Calculated properties

| Formula | Space group | System | Theory | Remark | Result | experiment |
|---|---|---|---|---|---|---|
| N₃Na | R3̄m | R3̄m symmetry prior to optimization | r²SCAN | - | CBM effective mass 1.49 m_e | - |
| gersdorffite (AsNiS) | P2₁3 | - | LDA | - | enthalpy of formation -0.50 eV atom⁻¹ | - |
| AlH3 | R-3c | at 6 GPa | LDA | - | C33 164.3 GPa; C44 73.84 GPa; ν (Hill average) 0.155; longitudinal sound velocity v_l (polycrystalline) 9.214 km/s; transverse wave speed c_T in a polycrystalline solid 5.885 km/s; θ_D^el 1009 K | - |
| AuCuIn | F4̄3m | - | GGA-PBEsol | - | D_calc 10.61 g/cc; mean nearest-neighbour distance 2.672 Å; length of lattice vector a 6.170 Å; avg. NN distance at the Cu site (4 neighbors) 2.672 Å | - |
| cubic AlP | - | ε_biax = -1% in the (001) plane | MACE-MPA-0 (machine-learned potential) | - | ΔE vs. the undeformed cell 1.512 meV per atom; average in-plane stress (tensile positive) -1.187 GPa | - |
| rock-salt CZr | - | ε_biax = +2.25% in the (001) plane | r²SCAN | - | density of states within about 0.2 eV of the Fermi energy 0.132 states/eV per atom; intraband plasma frequency ω_p (isotropic average) 3.211 eV; ħω_p,ab 3.226 eV; Drude ħω_p (c-axis component) 3.182 eV; ρ × λ (directional average) 32.95 10⁻¹⁶ Ω m²; bulk resistivity × MFP, basal plane 32.40 10⁻¹⁶ Ω m² | - |
| B1 OZn | - | external pressure of 12 GPa | LDA | - | bulk modulus B 262 GPa | OZn (Fm-3m): bulk modulus = 202.5 GPa (powder, 300 K, high-pressure X-ray diffraction) |
| AlCSc₃ | Pm3̄m | in the Ti₃AlC lattice | optB88-vdW | doubtful | density of states within about 0.2 eV of the Fermi energy 0.214 states/eV per atom | - |